At the DFT (r2SCAN) level, VWRhAg in Pmmm shows a softest optical mode frequency at q = 0 (negative if unstable) of 87.03 cm^-1.
At the DFT-PBEsol level, ScAg2GaS4 in I-4 shows an elastic constant C13 of 63.56 GPa, an elastic constant C33 of 86.98 GPa, an elastic constant C44 of 15.63 GPa, a Poisson's ratio (Voigt–Reuss–Hill average) of 0.409, a speed of sound (longitudinal, polycrystalline) of 4.484 km s⁻¹ and a transverse sound velocity vt of the polycrystalline aggregate of 1.757 km s⁻¹.
At the rVV10 level, ReNCl4 in I4 (at 4 GPa) shows a theoretical band gap of 0.7 eV.
At the DFT (r2SCAN) level, MnNi2Ga in P4/mmm shows an E_form of -0.4 eV atom⁻¹. When MnNi2Ga (Fm-3m) is measured, the formation enthalpy is -0.3089 eV/atom (298 K, direct reaction calorimetry).
According to hybrid DFT (HSE06), SiGeO4 in Pnc2 has a theoretical lowest direct band-gap energy E_dir of 5.504 eV.
At the DFT (LDA) level, TiCoSi in P-62m (remark: doubtful: it includes the strain energy of another functional's geometry) shows an E_form of -0.9 eV atom⁻¹.
At the hybrid DFT (HSE06) level, SrSnBr6 in Fm-3m shows a softest optical mode frequency at q = 0 (negative if unstable) of -33.42 cm^-1.
According to hybrid DFT (HSE06), Sr2Ni2GaGe in P4mm has a DOS near EF (about ±0.2 eV) of 0.662 states/eV per atom, an elastic constant C11 of 112.6 GPa, an elastic constant C12 of 13.15 GPa, an elastic constant C13 of 20.16 GPa, an elastic constant C33 of 26.59 GPa and an elastic constant C44 of -43.45 GPa.